Calculated properties

At the r2SCAN level, GeSiS<sub>4</sub> (No. 14) shows a formation enthalpy of -0.6 eV per atom.

At the r²SCAN+rVV10 level, the (10-10) surface of Nb3AsTe3 (P63/m) shows an E<sub>surf</sub> of 0.9 J/m2.

According to HSE06, KGe<sub>3</sub>As<sub>3</sub> (No. 62) has a calculated minimum direct energy gap of 1.60 eV and a calculated SOC-corrected band gap of 1.53 eV.

According to r2SCAN, LiPd<sub>6</sub>Zn<sub>2</sub> (No. 136) has a mass per unit volume of 10.23 g/cm³, a formation energy with respect to competing phases of 3 meV/atom, a cohesive energy E<sub>c</sub> of 3.67 eV per atom and a DOS at the Fermi level of 0.28 per eV per atom.

According to r²SCAN+U, Mn<sub>3</sub>Nb<sub>6</sub>O<sub>11</sub> (No. 164) has a bulk elastic modulus of 195 GPa.

At the r2SCAN level, BiTaO<sub>4</sub>(0 1 0) surface (No. 2) shows an E<sub>surf</sub> of 0.7 J/m2.

At the a fit to the RPA's screening (on r²SCAN's bands) level, Zr<sub>2</sub>TiO<sub>6</sub> (No. 60) shows an inverse range of the dielectric screening of 1.47 Å⁻¹.

According to HSEsol, zinc blende SnTe has a calculated E<sub>gap</sub> of 0.1 eV. When SnTe (rock-salt, Fm-3m) is measured, the band gap is 0.3 eV (0 K, direct).

According to derived from HSE06, and from the study of doping limits (r²SCAN+rVV10, against HSE06's band edges), Cu<sub>2</sub>BeGeTe<sub>4</sub> (No. 82) has an energy difference between the n-type and p-type doping limits of 0.64 eV.

According to r²SCAN+rVV10, RbAg<sub>3</sub>Te<sub>2</sub>(1 1 0) surface (No. 12) has an E<sub>surf</sub> of 0.4 J/m2.

According to r2SCAN, FeB-type YNi (Pnma) has a V/N of 20 Å^3/atom. When YNi (Pnma) is measured, the volume is 20.34 Å³/atom (diffraction).

At the r2SCAN level, Hg<sub>15</sub>Cd<sub>16</sub>MnO<sub>16</sub>Se<sub>16</sub> (No. 1) shows a mass per unit volume of 7.75 g/cm³, a formation energy with respect to competing phases of 150 meV/atom, a cohesive energy E<sub>c</sub> of 2.43 eV per atom and a DOS at the Fermi level of 0.02 per eV per atom.

According to HSEsol, Ag<sub>16</sub>In<sub>7</sub>SbB<sub>8</sub>S<sub>32</sub> (No. 82) has a calculated E<sub>gap</sub> of 1.5 eV.

At the r2SCAN level, Hg<sub>5</sub>Te<sub>4</sub>S(10-11) surface (No. 160) shows an E<sub>surf</sub> of 0.2 J/m2.

According to r2SCAN, the (112) surface of Ti6In2N (P4/mmm) has a vacuum work function of 4.4 eV.

At the r²SCANh level, LiLa<sub>20</sub>Ag<sub>3</sub>S<sub>32</sub> (No. 82) shows a calculated SOC-corrected band gap of 2.49 eV, a mass per unit volume of 5.17 g/cm³ and a formation energy with respect to competing phases of 24 meV/atom.